Simulation summary

Nb₆FeRh in #200 was studied in BEEF-vdW, where its B0 equals 196 GPa.
LiHfRhGe in #216 was studied in LDA, where its B0 equals 165 GPa.
HgCd4S2Te3 in R3m was studied in PET-OMAD-S (machine-learned potential), where its B0 equals 46 GPa.
Within PBEsol, LiNbOsSn in #216 is found to have a B0 of 181 GPa.
Within PET-OMat-S (machine-learned potential), Mg₂ZrCrN₄ in #10 is found to have a B0 of 177 GPa.
Mn₂FeSn in #123 was studied in MACE-MPA-0 (machine-learned potential), where its B0 equals 105 GPa.
Within r²SCAN, YGaF₆ in #225 is found to have a B0 of 99 GPa.
Within MACE-MPA-0 (machine-learned potential), Li₂SnSTe₂ in #156 is found to have a B0 of 25 GPa.
Within SevenNet-l3i5 (machine-learned potential), In₅GaP₃Sb₃ in #25 is found to have a B0 of 44 GPa.
Na2LiCoH6 in P-3m1 was studied in r²SCAN, where its B0 equals 23 GPa.
MgHfPtZn in P-42m was studied in PBEsol, where its B0 equals 130 GPa.
Within PBEsol, TiB₂ in #191 (at the lattice parameters of CrB₂) is found to have a B0 of 421 GPa. Experimentally, unstrained TiB2 (P6/mmm) has a bulk modulus of 250 GPa (single crystal, 300 K, rectangular parallelepiped resonance).
Within PBEsol, MgSc2Co in P4/mmm is found to have a B0 of 66 GPa.
Within LDA, Cu₃Mg in #221 is found to have a B0 of 127 GPa.
Zr₂MgN in #63 was studied in MACE-MPA-0 (machine-learned potential), where its B0 equals 78 GPa.
In₃Ga₄AlN₈ in #6 was studied in PET-OMAD-S (machine-learned potential), where its B0 equals 159 GPa.
Within r²SCAN, perovskite MgGeO₃ is found to have a B0 of 217 GPa. In the lab, MgGeO3 (Pnma) shows a bulk modulus of 229 GPa (perovskite).
Within PBEsol, TiGe₂O₆ in #162 is found to have a B0 of 233 GPa.
Within r²SCAN, FePtSe₄ in #14 (at the lattice parameters of FeNiSe₄) is found to have a B0 of 147 GPa.
Within LDA, Rb3ClBr2 in P-3m1 is found to have a B0 of 20 GPa.
RbZnCoH6 in P312 was studied in PBEsol, where its B0 equals 40 GPa.
Ru₂SiGe in #4 was studied in PET-OMat-S (machine-learned potential), where its B0 equals 179 GPa.
CaCdCu₄O₆ in #11 was studied in r²SCAN (remark: doubtful: the k-mesh, or the interpolation on it, may be too coarse), where its B0 equals 82 GPa.
Cu₃AuSn₆ in #166 was studied in PET-OMat-S (machine-learned potential), where its B0 equals 67 GPa.